Calculated properties

crystal & space group & case & functional & remark & result & measured \\
\hline
AsGaInP & P3m1 & -1.6% (10$\bar{1}$0) biaxial strain & r²SCAN & without LO-TO splitting & highest-frequency Γ mode without LO–TO splitting 375 cm⁻¹ & - \\
Cu$_2$PbSe$_2$SiTe$_2$ & C2 & - & HSE & - & enthalpy of formation -0.3 eV per atom & - \\
wurtzite AsIn & P6$_3$mc & - & LDA & - & average volume per atom 27 A^3/atom & AsIn (F-43m): volume 27.79 Å³/atom (diffraction) \\
KLi2As & Pmmn & - & HSE & - & enthalpy of formation -0.7 eV per atom & - \\
Sc2MgO4 & R3m & - & MACE-MPA-0 (machine-learned potential) & without LO-TO splitting & highest-frequency Γ mode without LO–TO splitting 584 cm⁻¹ & - \\
Al$_2$S$_3$ & C2/m & -2% (001) biaxial strain & rVV10 & without LO-TO splitting & highest-frequency Γ mode without LO–TO splitting 537 cm⁻¹ & - \\
AsAt$_2$Cd$_4$P & I$\bar{4}$ & - & LDA & - & harmonic mean of the directional hole effective masses 0.086 m₀ & - \\
RbIrTe2 & P63/mmc & - & vdW-DF3-opt2 & - & electron effective mass 0.23 m₀ & - \\
Mg$_3$Mn$_3$Se$_4$Te$_2$ & P3m1 & +3% biaxial strain parallel to (0001), zero out-of-plane strain & HSE & not the ground state; without LO-TO splitting & highest-frequency Γ mode without LO–TO splitting 293 cm⁻¹ & - \\
orthorhombic Br$_3$CsPb & Pnma & - & GGA-PBEsol & - & average volume per atom 37 A^3/atom & volume 39.83 Å³/atom (diffraction) \\
RbRhSe2 & R3m & - & vdW-DF2 & - & harmonic mean of the directional hole effective masses 1.466 m₀ & - \\
KNaZr2O6 & Cm & - & r2SCAN+D3(BJ) & - & total (electronic + ionic) dielectric constant 14 & - \\
LuTaO4 & I41/a & - & r2SCAN+D3(BJ) & - & harmonic mean of the directional hole effective masses 2.032 m₀ & - \\
AuSbSn & P3m1 & - & HSE & - & average volume per atom 25 A^3/atom & - \\
AlSc$_2$Zn & P4/mmm & - & GGA-PBEsol & without LO-TO splitting & highest-frequency Γ mode without LO–TO splitting 279 cm⁻¹ & - \\
CuFeS & P4/nmm & - & HSE & - & bulk modulus B$_0$ 50 GPa & - \\